Calculations on Heusler SnPd2Y (P = 2.5 GPa) with r2SCAN meta-GGA yield a lowest zone-center optical phonon frequency (negative if imaginary) of 67.38 cm^-1 and an electronic MFP λ_e (T = 300 K) of 2.438 nm.

Calculations on BiZnCu (F-43m) (with the lattice vectors of CuSnBi) with DFT-LDA yield a lowest zone-center optical phonon frequency (negative if imaginary) of 21.36 cm^-1.

Calculations on GeSe2O6 (P2_1/c) (biaxially strained by +1% in the (100) plane) with DFT (PBEsol) yield a lowest zone-center optical phonon frequency (negative if imaginary) of 74.72 cm^-1, a direction-averaged optical dielectric constant of 3.624 and an orientationally averaged refractive index in the long-wavelength limit of 1.904.

With PET-OMAD-S (machine-learned potential), we obtain for KCsS (R-3m) a lowest zone-center optical phonon frequency (negative if imaginary) of 46.43 cm^-1, a lattice thermal conductivity (κ_xx + κ_yy + κ_zz)/3 at 300 K of 0.908 W m⁻¹ K⁻¹, a 300 K lattice thermal conductivity (LTC) transverse to the c axis of 0.957 W m⁻¹ K⁻¹, a c-axis lattice thermal conductivity at 300 K of 0.811 W m⁻¹ K⁻¹ and a direction-averaged lattice contribution to the thermal conductivity at 300 K with every element isotopically pure of 0.909 W m⁻¹ K⁻¹.

Calculations on AgLaSi (I4_1md) (+2.4% (001) biaxial strain, out-of-plane dimension fixed) with DFT (PBEsol) yield a lowest zone-center optical phonon frequency (negative if imaginary) of 68.90 cm^-1.

With vdW-DF-cx, we obtain for Mg2C (magnesium methanide) (Fm-3m) (biaxially strained by +1.5% in the (001) plane) a lowest zone-center optical phonon frequency (negative if imaginary) of 355.2 cm^-1.

Calculations on BeLiP (P6_3/mmc) with PET-OMat-S (machine-learned potential) yield a lowest zone-center optical phonon frequency (negative if imaginary) of 109.3 cm^-1, a lattice thermal conductivity (κ_xx + κ_yy + κ_zz)/3 at 300 K of 5.219 W m⁻¹ K⁻¹, a 300 K lattice thermal conductivity (LTC) transverse to the c axis of 7.056 W m⁻¹ K⁻¹, a c-axis lattice thermal conductivity at 300 K of 1.547 W m⁻¹ K⁻¹ and a direction-averaged lattice contribution to the thermal conductivity at 300 K with every element isotopically pure of 5.253 W m⁻¹ K⁻¹.

With r²SCAN+D3(BJ), we obtain for MoHfS3Te (P3m1) (P = 2 GPa) a lowest zone-center optical phonon frequency (negative if imaginary) of 28.13 cm^-1.

With SevenNet-0 (machine-learned potential), we obtain for Ba4MgAl (P4/mmm) a lowest zone-center optical phonon frequency (negative if imaginary) of 10.45 cm^-1.

Calculations on Pt3ZrMg2 (P4/mmm) with MACE-MPA-0 (machine-learned potential) yield a lowest zone-center optical phonon frequency (negative if imaginary) of 63.29 cm^-1.

With r2SCAN meta-GGA, we obtain for Cd2Ti3 (R-3m) (with the lattice vectors of Ti3Al2) a lowest zone-center optical phonon frequency (negative if imaginary) of 132.3 cm^-1.

With PET-OMat-S (machine-learned potential), we obtain for Zn2NiSr (R3m) a lowest zone-center optical phonon frequency (negative if imaginary) of 65.55 cm^-1.

Calculations on InNiBa (P-6m2) with PET-OMat-S (machine-learned potential) yield a lowest zone-center optical phonon frequency (negative if imaginary) of 57.97 cm^-1.

Calculations on BaSrCuSb2 (Cmc21) with r2SCAN meta-GGA yield a lowest zone-center optical phonon frequency (negative if imaginary) of 45.76 cm^-1.

Calculations on ScBrI2 (P21/m) with r²SCAN+D3(BJ) yield a lowest zone-center optical phonon frequency (negative if imaginary) of 34.40 cm^-1, a direction-averaged optical dielectric constant of 4.351 and an orientationally averaged refractive index in the long-wavelength limit of 2.086.

With r2SCAN meta-GGA, we obtain for RbAg2PS4 (I-42m) a lowest zone-center optical phonon frequency (negative if imaginary) of 23.18 cm^-1, a direction-averaged optical dielectric constant of 5.312, an orientationally averaged refractive index in the long-wavelength limit of 2.305 and an optical birefringence (extraordinary minus ordinary) of -0.133.

Calculations on CaAl2S4 (calcium thioaluminate) (R-3m) with MACE-MPA-0+D3(BJ) (machine-learned potential) yield a lowest zone-center optical phonon frequency (negative if imaginary) of 57.32 cm^-1.

Calculations on Sc3YS8 (P1) with r2SCAN meta-GGA yield a lowest zone-center optical phonon frequency (negative if imaginary) of 93.82 cm^-1, a direction-averaged optical dielectric constant of 7.547 and an orientationally averaged refractive index in the long-wavelength limit of 2.747.

With SevenNet-l3i5 (machine-learned potential), we obtain for In2Ni (Fm-3m) a lowest zone-center optical phonon frequency (negative if imaginary) of 114.9 cm^-1.

Calculations on Li2O (Fm-3m) with r2SCAN meta-GGA yield a lowest zone-center optical phonon frequency (negative if imaginary) of 459.7 cm^-1, a direction-averaged optical dielectric constant of 2.736, an orientationally averaged refractive index in the long-wavelength limit of 1.654 and an optical birefringence (extraordinary minus ordinary) of 0.000. In experiments on it, the electronic permittivity is 2.68 (infrared reflectivity) and the refractive index is 1.644 (cubic, at 589 nm, 298 K).

With DFT (PBEsol), we obtain for Cu3MoTi4 (P4/mmm) a lowest zone-center optical phonon frequency (negative if imaginary) of 73.92 cm^-1.

Calculations on Zn2Cu4Y (I4/mmm) (biaxially strained by +2.25% in the (001) plane) with SevenNet-0 (machine-learned potential) yield a lowest zone-center optical phonon frequency (negative if imaginary) of 84.03 cm^-1.

Calculations on SrAgAuGe2 (I-4m2) with HSE06 hybrid DFT yield a lowest zone-center optical phonon frequency (negative if imaginary) of 45.98 cm^-1.

With DFT (PBEsol), we obtain for Hg2Zn3SSe4 (R3m) a lowest zone-center optical phonon frequency (negative if imaginary) of 18.28 cm^-1.

With r2SCAN meta-GGA, we obtain for Sn2CdSe2Te (P3m1) (+3% (0001) biaxial strain, out-of-plane dimension fixed) a lowest zone-center optical phonon frequency (negative if imaginary) of 25.01 cm^-1.

With SevenNet-0 (machine-learned potential), we obtain for BAl4Sb3As2 (R3m) a lowest zone-center optical phonon frequency (negative if imaginary) of 29.15 cm^-1.

With DFT (PBEsol), we obtain for In10PN (P2/m) (remark: doubtful: the cells may differ in a second way, such as a distortion that only some of them made, so their differences needn't come from the stated change) a lowest zone-center optical phonon frequency (negative if imaginary) of 19.67 cm^-1.

Calculations on zinc-blende GaN (F-43m) (+1.5% shear strain between [110] and [001]) with r2SCAN meta-GGA yield a lowest zone-center optical phonon frequency (negative if imaginary) of 541.4 cm^-1, a direction-averaged optical dielectric constant of 5.507 and an orientationally averaged refractive index in the long-wavelength limit of 2.347. Experimentally, unstrained GaN (zincblende, F-43m) has an electronic permittivity of 5.3 (300 K) and a refractive index of 2.34 (low-frequency value).

With MACE-MPA-0 (machine-learned potential), we obtain for B2 IrAl (Pm-3m) (+1.5% biaxial strain in the (110) plane) a lowest zone-center optical phonon frequency (negative if imaginary) of 219.0 cm^-1.

With DFT (PBEsol), we obtain for Rb2NbF4 (I4/mmm) a lowest zone-center optical phonon frequency (negative if imaginary) of 22.77 cm^-1.

Calculations on Ga3ZnBa (I-4m2) with DFT (PBEsol) yield a lowest zone-center optical phonon frequency (negative if imaginary) of 59.11 cm^-1, a phonon-induced electrical resistivity parallel to the basal plane at 300 K of 20.63 μΩ·cm, a ρ_ph(300 K) along c of 25.63 μΩ·cm, an electron-phonon mass enhancement parameter λ of 0.484 and an electronic MFP λ_e (T = 300 K) of 7.497 nm.

Calculations on Zn8SeTe7 (P3m1) (-1% biaxial strain in the (10-10) plane) with r2SCAN meta-GGA yield a lowest zone-center optical phonon frequency (negative if imaginary) of 20.98 cm^-1.